Computed values

According to DFT-PBEsol, CaAg2GeF8 (space group Cmmm) has an enthalpy of formation of -2.27 eV/atom.

According to MACE-MPA-0+D3(BJ) (machine-learned potential), Hf2ZrN2O3 (space group Amm2) has an enthalpy of formation of -2.86 eV/atom.

According to DFT-PBEsol, CaAu2Al (space group P63/mmc) has an enthalpy of formation of -0.68 eV/atom.

At the DFT-PBEsol level, SnHg3Mg4S6Te2 (space group I4mm) shows an enthalpy of formation of -0.67 eV/atom.

According to PET-MAD-S 1.6 (machine-learned potential), LuIn5C3At6 (space group P31m) (remark: doubtful: it includes the strain energy of another functional's geometry) has an enthalpy of formation of 0.02 eV/atom.

According to DFT (LDA), CaMgGa3 (space group I-4m2) (remark: doubtful: it includes the strain energy of another functional's geometry) has an enthalpy of formation of -0.41 eV/atom.

According to rev-vdW-DF2, Ta2WS6 (space group C2/m) has an enthalpy of formation of -1.05 eV/atom.

At the DFT (r2SCAN) level, BaCaZn4O6 (space group C2/m) shows an enthalpy of formation of -2.04 eV/atom.

At the DFT (LDA) level, TaPd (space group P4/mmm) (remark: doubtful: it includes the strain energy of another functional's geometry) shows an enthalpy of formation of -0.32 eV/atom.

At the MS-B86bl level, MgLaNi2Si2 (space group P-3m1) (remark: doubtful: it includes the strain energy of another functional's geometry) shows an enthalpy of formation of -0.58 eV/atom.

According to DFT (LDA), InGaSTe (space group R3m) (remark: doubtful: it includes the strain energy of another functional's geometry) has an enthalpy of formation of -0.44 eV/atom.

According to PBEsol+D3(BJ), Rb2GeClBr3 (space group Immm) (remark: doubtful: it includes the strain energy of another functional's geometry) has an enthalpy of formation of -1.70 eV/atom.

According to MACE-MPA-0 (machine-learned potential), Hf3CSb (space group Cmcm) has an enthalpy of formation of -0.73 eV/atom.

At the hybrid DFT (HSE06) level, NbMoN2 (space group P-31m) shows an enthalpy of formation of -0.74 eV/atom.

At the DFT-PBEsol level, IrPd2Te6 (space group P-31m) shows an enthalpy of formation of -0.34 eV/atom.

At the optB88-vdW level, MgTiPdIn (space group P4mm) shows an enthalpy of formation of -0.39 eV/atom.

At the DFT-PBEsol level, Na2InGaSe4 (space group I-4) shows an enthalpy of formation of -0.80 eV/atom.

According to r²SCAN+rVV10, Si8SeS3 (space group Cm) has an enthalpy of formation of -0.28 eV/atom.

According to hybrid DFT (HSE06), Mg6Y2Zr (space group P6/mmm) (remark: doubtful: it includes the strain energy of another functional's geometry) has an enthalpy of formation of -0.01 eV/atom.

According to DFT-PBEsol, Mo2Co3NiSi6 (space group Pm) has an enthalpy of formation of -0.43 eV/atom.

According to DFT (LDA), BaAl2O4 (space group P6322) (remark: doubtful: it includes the strain energy of another functional's geometry) has an enthalpy of formation of -3.41 eV/atom. Measurements on BaAl2O4 (P63) find a formation enthalpy of -2324 kJ/mol (298 K, Kubaschewski's thermochemical tables).

According to DFT-PBEsol, Sr2Sb2O7 (space group Cmc21) has an enthalpy of formation of -2.13 eV/atom.

At the r²SCAN+rVV10 level, Rh8In (space group I4/mmm) (remark: doubtful: it includes the strain energy of another functional's geometry) shows an enthalpy of formation of -0.04 eV/atom.

At the DFT (LDA) level, Sr2Ca3Zn2 (space group C2/m) shows an enthalpy of formation of -0.05 eV/atom.

At the hybrid DFT (HSE06) level, Ag2UF8 (space group I4/mmm) shows an enthalpy of formation of -2.60 eV/atom.

At the rVV10 level, NbV3O10 (space group Pm) shows an enthalpy of formation of -2.53 eV/atom.

At the DFT (r2SCAN) level, In4AlP3As2 (space group Imm2) shows an enthalpy of formation of -0.43 eV/atom.

According to r²SCAN+SOC, SrY4Rh5 (space group P4/mmm) (remark: doubtful: it includes the strain energy of another functional's geometry) has an enthalpy of formation of -0.74 eV/atom.

According to DFT-PBEsol, In8GaBi2 (space group Immm) has an enthalpy of formation of 0.03 eV/atom.

According to DFT (r2SCAN), MgPd2As (space group Pnma) has an enthalpy of formation of -0.59 eV/atom.

According to DFT-PBEsol, BaRhAg2In4 (space group R-3m) has an enthalpy of formation of -0.27 eV/atom.

According to MACE-MPA-0 (machine-learned potential), NiBi2 (space group Pa-3) has an enthalpy of formation of 0.02 eV/atom.